DFT results

According to PBE, Ba2GaSbO6 (P4/mmm) has a bulk modulus B_0 of 125 GPa. At the rigid-ion Morse (force field) level, monoclinic ordered Ge₀.₂₅Si₀.₇₅O₂ (C2/m) (biaxial ε_∥ = -3%, (100) plane) shows a cell volume per atom of 8.3 Å3/atom. At the HSE06 level, ilmenite-type manganese metagermanate (R3̄) (-3.6% strain along the [0001] axis, no transverse cell relaxation) shows a magnetic moment of 0.00 Bohr magnetons per atom. At the EAM (force field) level, orthorhombic Au₃Cu₄ (Imm2) (remark: doubtful: it relaxed to a cell whose proportions differ from the given one's by over 8%) shows a cell volume per atom of 13.7 Å3/atom. At the PET-OMat-S (machine-learned potential) level, tetragonal ordered Hf₀.₇₅Zr₀.₂₅O₂ (P4̄m2) ((110)-plane biaxial strain: +1.6%, cell clamped out of plane) shows a strain energy of 7.250 meV/atom and a mean in-plane normal stress in the tension-positive convention of 6.083 GPa. According to r2SCAN+D3(BJ), monoclinic ordered Sb₂S₁.₅Se₁.₅ (Pm) (uniaxial strain ε = +0.5% along [010]) has a cell volume per atom of 26.1 Å3/atom. According to PBE+D3, tetragonal Li₂SrGeS₄ (I4̄2m) (biaxial ε_∥ = -1.6%, (001) plane) has a calculated smallest direct gap of 2.137 eV. In experiments on unstrained Li2SrGeS4 (I-42m), the band gap is 3.75 eV (powder, optical absorption edge). According to PBEsol, LaNi2As2 (I4/mmm) has a density of states N(E) averaged over approximately E_F ± 0.2 eV of 0.417 states/eV per atom. At the r²SCAN level, AuCu3-type YSn₃ (Pm3̄m) shows a cell volume per atom of 25.9 Å3/atom. At the LAK level, cubic TiNi₂Sn (Fm3̄m) shows a cell volume per atom of 14.6 Å3/atom. When it is measured, the volume is 14.11 Å³/atom (diffraction). At the PET-OMat-S (machine-learned potential) level, tetragonal Cs₆CoZnCl₁₀ (I4̄2m) shows a formation energy per atom of -1.83 eV per atom. According to PBEsol, monoclinic ordered PtRuGe₀.₅Si₁.₅ (Pm) (biaxial ε_∥ = -3%, (001) plane) has a cell volume per atom of 14.0 Å3/atom.